Computed values

| compound | symmetry | system | theory | remark | energy of formation [eV/atom] | experimental value |
|---|---|---|---|---|---|---|
| VRuO4 | P21/c | - | LDA | - | -2.0 | - |
| theta-Al2O3 | C2/m | - | BLYP | doubtful: it includes the strain energy of another functional's geometry | -3.2 | Al2O3 (α, R-3c): formation enthalpy -400.4 kcal/mol (298.16 K) |
| tantalum niobium nitride TaNbN2 | P3m1 | - | LAK | doubtful: it includes the strain energy of another functional's geometry | -1.2 | - |
| Si10C8SnGe | P1 | - | RPBE | doubtful: it includes the strain energy of another functional's geometry | 0.2 | - |
| double perovskite MgLa2TiO6 | - | - | MACE-MPA-0 (machine-learned potential) | - | -3.4 | - |
| Ti2SiGe | C2/m | - | PW91 | doubtful: it includes the strain energy of another functional's geometry | -0.5 | - |
| TiSiC2 | P3m1 | - | SCAN | doubtful: it includes the strain energy of another functional's geometry | -0.2 | - |
| nickel titanium chloride NiTiCl6 | R3 | atomically thin sheet, layer number N = 1 | PBE+D3(BJ) | - | -1.2 | - |
| hafnium titanium silicide HfTiSi4 | C2/m | - | PBE | doubtful: it includes the strain energy of another functional's geometry | -0.5 | - |
| gallium lutetium oxide GaLuO3 | Cm | - | PBEsol | - | -2.6 | - |
| SnSi2CGe2 | Cm | - | LDA | doubtful: it includes the strain energy of another functional's geometry | 0.4 | - |
| SnSiO4 | C2221 | - | r²SCAN | - | -2.2 | - |
| Sn4Te3S3Se2 | - | atomically thin sheet | LDA | doubtful: it includes the strain energy of another functional's geometry | -0.2 | - |
| Hf3ZrO8 | P21 | - | SevenNet-l3i5 (machine-learned potential) | - | -3.5 | - |
| Pt2SSe2Te | P3m1 | atomically thin sheet, layer number N = 1 | PBE+D3(BJ) | - | -0.3 | - |
| FeSi-type CoGe | - | - | PBEsol | - | -0.3 | - |
| alpha-BeCl2 | Ibam | - | PBE+D3(BJ) | - | -1.5 | formation enthalpy -494 kJ/mol (SiS2 type) |
| zirconium nickel silicide ZrNiSi2 | Pmn21 | - | optB86b-vdW | doubtful: it includes the strain energy of another functional's geometry | -0.6 | - |
| indium aluminum oxide InAlO3 | R3c | - | r²SCAN | - | -2.5 | - |
| barium nickel sulfide BaNiS2 | P4/nmm | - | PBE | doubtful: it includes the strain energy of another functional's geometry | -1.2 | - |
| alpha-cristobalite-like CO2 | P41212 | - | LDA | doubtful: it includes the strain energy of another functional's geometry | -1.2 | - |
| potassium scandium tin oxide KScSn2O6 | Pmm2 | - | PBE | - | -2.0 | - |
| indium gallium aluminum antimonide In3Ga5Al2Sb10 | Pm | - | r2SCAN+D3(BJ) | doubtful: it includes the strain energy of another functional's geometry | -0.2 | - |
| K2PtH4 | I4/mmm | - | PBEsol | - | -0.4 | - |
| epsilon-GaSe | - | - | r2SCAN+rVV10 | doubtful: it includes the strain energy of another functional's geometry | -0.7 | formation enthalpy -159 kJ/mol (298 K) |
| cesium chloride CsCl | Pm-3m | - | LDA | - | -2.2 | formation enthalpy -103.5 kcal/mol (298.15 K) |
| Cd2Zn2S3Te | P3m1 | - | r²SCAN | - | -0.7 | - |
| Ti-Ta-Nb-Al compound TiTaNbAl9 | Cm | - | PBEsol | - | -0.4 | - |
| VNbS4 | Cmmm | - | PBEsol | - | -0.9 | - |
| Nb2S3Te | Pmn21 | - | PBE+D3(BJ) | - | -1.0 | - |
| MgI2O6 | P3 | - | revTPSS | doubtful: it includes the strain energy of another functional's geometry | -0.9 | - |
| Al2B2Sb3P | Fmm2 | - | PBEsol | - | 0.2 | - |